Simulation summary

Q: What does HSE06+D3(BJ) give for triclinic C$_6$H$_6$N$_2$O$_2$Se (P$\bar{1}$)?
A: The calculated band gap E$_g$ is 3.40 eV.

Task: estimate the TASK result for trigonal Zn$_2$Cd$_3$MgTe$_6$ (P3m1).
Answer: calculated band gap E$_g$ 2.18 eV

Task: estimate the v2-sregTM result for tetragonal Ga$_2$Zr$_3$ (P4/mbm).
Answer: calculated band gap E$_g$ 0.00 eV

Task: estimate the HSE06 result for Li2PtH6 (Fm-3m).
Answer: calculated band gap E$_g$ 3.86 eV

Q: What does rev-vdW-DF2 give for trigonal ordered Hf$_{0.5}$Ti$_{2.5}$C$_2$ (P3m1)?
A: The calculated band gap E$_g$ is 0.00 eV.

Q: What does r2SCAN give for triclinic ordered Zn$_{0.8}$Hg$_{0.2}$Se$_{0.2}$Te$_{0.8}$ (P1) (biaxially strained by +1.6% in the (001) plane)?
A: The calculated band gap E$_g$ is 1.03 eV.

Task: estimate the LAK result for Ti3Cu4 (I4/mmm) (+2.4% biaxial strain in the (001) plane).
Answer: calculated band gap E$_g$ 0.00 eV

Q: What does HSE12s give for Ta3N5 (Cmcm) (+3% uniaxial strain along [001])?
A: The calculated band gap E$_g$ is 2.22 eV.

Task: estimate the GAM result for orthorhombic VNiO$_4$ (Imma) (biaxially strained by -1.2% in the (001) plane).
Answer: calculated band gap E$_g$ 0.00 eV

Task: estimate the HSE06 result for monoclinic Na$_2$BaGeSSe$_3$ (Cm).
Answer: calculated band gap E$_g$ 2.80 eV

Task: estimate the HSE06+D3 result for orthorhombic HRhS$_2$ (Pmn2$_1$) (biaxially strained by -1.6% in the (010) plane).
Answer: calculated band gap E$_g$ 1.49 eV

As measured, C22H14 (P-1) has an optical gap of 1.84 eV (single crystal, 20 K, transmission EELS).
Q: What does HSE06+D3 give for triclinic C$_{22}$H$_{14}$ (P$\bar{1}$)?
A: The calculated band gap E$_g$ is 1.26 eV.

Q: What does LDA give for TiSnPt3Se10 (P3m1)?
A: The calculated band gap E$_g$ is 0.00 eV.

Task: estimate the HSE06 result for Ni2PdCuIn2 (P-6m2).
Answer: calculated band gap E$_g$ 0.00 eV

Q: What does PBEsol give for orthorhombic PdHf$_2$N (Cmcm) (+1% axial strain in the [100] direction)?
A: The calculated band gap E$_g$ is 0.00 eV.

Task: estimate the LDA result for monoclinic NiCoRh$_2$Cr$_2$ (Pm).
Answer: calculated band gap E$_g$ 0.00 eV

Q: What does GLLB-SC give for monoclinic K$_2$Na$_4$I$_5$Cl (C2/m) (+1.2% shear deformation between [010] and [001]) (remark: doubtful: the differences between the cells may be largely numerical noise or rounding)?
A: The calculated band gap E$_g$ is 6.69 eV.

Task: estimate the HISS result for tetragonal AlAg$_2$BaTe$_4$ (I$\bar{4}$2m) (in the BaAg$_2$AlSe$_4$ lattice).
Answer: calculated band gap E$_g$ 0.00 eV

Task: estimate the HSE06 result for tetragonal AlPb$_4$Ca$_5$ (P4/mmm) (at p = 0.5 GPa).
Answer: calculated band gap E$_g$ 0.00 eV

Q: What does r2SCAN give for rhombohedral ordered Cd$_{0.5}$Zn$_{0.5}$Se$_{0.5}$Te$_{0.5}$ (R3m)?
A: The calculated band gap E$_g$ is 0.38 eV.

Task: estimate the r2SCAN result for trigonal TaSi$_7$C$_8$ (P3m1).
Answer: calculated band gap E$_g$ 0.00 eV

Measurements on TaB (Cmcm) find a band gap of 0 eV (a metal, no gap).
Q: What does r2SCAN give for cubic TaB (Fm$\bar{3}$m)?
A: The calculated band gap E$_g$ is 0.00 eV.

Task: estimate the HSE06 result for Na2SnBrI3 (I4mm).
Answer: calculated band gap E$_g$ 1.33 eV

Task: estimate the rSCAN result for trigonal ordered TiSe$_{0.25}$Te$_{1.75}$ (P3m1).
Answer: calculated band gap E$_g$ 0.00 eV

Task: estimate the PBEsol result for orthorhombic Ga$_3$In$_3$PSb$_5$ (Pmm2) (biaxially strained by -3.6% in the (001) plane).
Answer: calculated band gap E$_g$ 0.00 eV

Task: estimate the GW (G0W0@PBEsol) result for a sheet of ScGeBiTe$_4$ (both in-plane lattice constants changed by +1.5%).
Answer: calculated band gap E$_g$ 1.28 eV

Task: estimate the HSEsol result for trigonal Pt$_2$ZrS$_2$Se$_4$ (P3m1).
Answer: calculated band gap E$_g$ 0.48 eV

Q: What does HSE06 give for Cs2KRhCl6 (Fm-3m)?
A: The calculated band gap E$_g$ is 3.45 eV.

Task: estimate the PBEsol result for Ag2SiS3 (P21/c) (+2% biaxial strain in the (001) plane).
Answer: calculated band gap E$_g$ 1.26 eV

Task: estimate the HSE03 result for cubic NbSb (P2$_1$3).
Answer: calculated band gap E$_g$ 0.00 eV

Task: estimate the PBEsol result for Y4SiGeSe2 (Cmmm) (on the lattice of Y4SiGeTe2).
Answer: calculated band gap E$_g$ 0.00 eV

Q: What does BEEF-vdW give for LaZr2Pd2 (I4/mmm)?
A: The calculated band gap E$_g$ is 0.00 eV.